Simulation summary

r²SCAN+rVV10 run on Ti2PtNiAl2 in P-6m2, (11-20) surface, 8.7 Å film finished: vacuum work function = 4.84 eV
HSE06+D3(BJ) run on HfZrSe₂Te₂ in P3m1, Nb incorporated on the Zr sublattice (Nb_Zr) (site 1 of 2), substitution level 1/6 finished: substitution energy = 2.27 eV
optPBE-vdW run on Ba2GeNAs in P21/m, (010) surface, 8.4 Å film (remark: doubtful: it includes the strain energy of another functional's geometry) finished: surface formation energy = 0.49 J m-2
WC run on KHS in Cmcm, (1 0 0)-oriented surface, 4.6 Å thick film finished: E_vac − E_CBM = 1.44 eV
r²SCAN+SOC run on SrAg₂GaGe in I4mm finished: electronic DOS in a window of about ±0.4 eV centered on the Fermi energy = 0.380 states/eV per atom
MS1 run on TiRuPtAl in P4mm, (1 1 0)-oriented surface, 11.1 Å thick film finished: vacuum work function = 4.55 eV
DD-r²SCANH run on KLaTi2O6 in C2/m, N substituting for O (4-fold site), 1 in 18 (remark: doubtful) finished: calculated largest energy gap near the Fermi level = 4.123 eV
HSE06 run on Fe₃PtNi₈ in P2/m, neutral Fe on the Ni site (Fe_Ni) (site 5 of 5), cell size N_atoms = 24 finished: electronic DOS in a window of about ±0.4 eV centered on the Fermi energy = 0.207 states/eV per atom, spin polarization around the Fermi energy = -9.33 %, total spin magnetic moment of the cell = 35.81 μ_B, maximum local spin moment = 3.500 μ_B
r²SCAN+rVV10 run on Cu2CdGeSe4 in Pmn21, (010) surface, 13.7 Å film finished: E_vac − E_CBM = 4.91 eV
r2SCAN run on CoPt₃ in I4/mmm, Fe incorporated on the Co sublattice (Fe_Co), substitution level 1/8 finished: substitution energy = -0.60 eV
HSE06 run on La2AuSi2 in C2/m finished: electronic DOS in a window of about ±0.4 eV centered on the Fermi energy = 0.500 states/eV per atom
HISS run on SnS in P4/nmm, (1 0 0)-oriented surface, 10.4 Å thick film finished: IP = 4.64 eV [expt.: SnS (Pnma): ionisation energy = 4.71 eV (single crystal, (100) face, XPS valence band edge and secondary electron cutoff)]